crystal, symmetry, system, method, remark, result, experimental value
monoclinic ZrMnO4, "P2_1/c, monoclinic", at 1.5 GPa, HSE06, -, theoretical lowest direct bandgap 2.399 eV; maximum local spin moment 2.934 μB, -
PdNiSi, P4/nmm, -, LDA, -, mean density of states in a window of roughly ±0.2 eV centred on EF 0.130 states/eV per atom, -
triclinic C12H12Br4CuN2, "P-1, triclinic", "(100) biaxial strain, ε = -0.8%", LDA, "doubtful: a missing or small moment may come from starting with too little spin, or none", mean density of states in a window of roughly ±0.4 eV centred on EF 0.097 states/eV per atom, -
GdLaO3, P63/mmc, -, MACE-MPA-0 (machine-learned potential), -, V/N 18 Å3/atom, -
In4Al2P5As, P3m1, +0.8% biaxial strain in the (0001) plane, r2SCAN, -, V/N 25 Å3/atom, -
Li4OBr2, I4/mmm, -1% biaxial strain in the (110) plane, LDA, -, orientationally averaged effective hole mass (harmonic average) 1.702 m_e, -
Ag6In2BiSb, P-6m2, -, vdW-DF, -, mean density of states in a window of roughly ±0.2 eV centred on EF 0.385 states/eV per atom, -
SrMnZnP, P4/nmm, -, r2SCAN, -, magnetic moment per atom 0.5 μB/atom, -
triclinic C16H11BrO, "P1, triclinic", -, HSE06+D3(BJ), -, theoretical bandgap 3.0 eV, -
tetragonal CaMnO2, "P4/mmm, tetragonal", ↑↑↓↓, r2SCAN, -, magnetic moment per atom 0.0 μB/atom, -
orthorhombic GaNbF8, "Amm2, orthorhombic", at the lattice parameters of InNbF8, evGW0@r2SCAN, -, absorption edge at α = 10 μm⁻¹ 9.377 eV; 589 nm reflectivity 3.816 %; refractive index at 589 nm 1.486; Im(ñ) at 589 nm 0.000; refractive index at 193 nm 1.568; Im(ñ) at 193 nm 0.000, -
orthorhombic InB2N2As, "Fmm2, orthorhombic", -, r2SCAN+rVV10, -, theoretical bandgap 0.2 eV, -
tetragonal SrZrO3, -, at 6 GPa, r2SCAN, doubtful, orientationally averaged effective hole mass (harmonic average) 2.658 m_e, -
Zr3PtNiAgAl3, P-6, -, MS2, doubtful: it includes the strain energy of another functional's geometry, formation energy from the elements -0.7 eV/atom, -
orthorhombic Lu2Cu2SrPbS6, "Amm2, orthorhombic", -1.5% [100] uniaxial strain, PBEsol, -, electron band mass 0.63 m_e, -
hexagonal MoAu7, "P-6m2, hexagonal", -, EAM (force field), -, GH 28.39 GPa; VRH Young's modulus 80.41 GPa; elastic stiffness coefficient c11 204.7 GPa; elastic stiffness coefficient c12 149.6 GPa; elastic stiffness coefficient c13 125.7 GPa; elastic stiffness coefficient c33 226.8 GPa, -
tetragonal TiMnIrPd, "P4_2/mmc, tetragonal", -, PBEsol, -, bulk modulus K 180 GPa, -
MgZn3Cd6S2Te8, P1, -, HSE06, -, V/N 31 Å3/atom, -
orthorhombic TiGeO4, "Cmmm, orthorhombic", -, PBEsol0, -, theoretical bandgap 3.4 eV, -
Li3AgI4, Amm2, -, rev-vdW-DF2, -, orientationally averaged effective hole mass (harmonic average) 0.841 m_e, -
orthorhombic ordered Mg0.25Cd0.75O, "Cmmm, orthorhombic", Immm ordering, HSE06, -, V/N 12 Å3/atom, -
D0a NbPt3, -, "(100) biaxial strain, ε = +1%", PET-MAD-S 1.6 (machine-learned potential), -, V/N 16 Å3/atom, unstrained NbPt3 (P21/m): volume = 15.35 Å³/atom (diffraction)
trigonal Pd3In2, "P-3m1, trigonal", -, r2SCAN, -, lowest zone-centre optic mode frequency (negative when imaginary) 75.74 1/cm, -
rhombohedral Sn2BiNbO6, "R3, rhombohedral", +4.5% [11-20] uniaxial strain, r2SCAN+rVV10, doubtful, electron band mass 1.05 m_e, -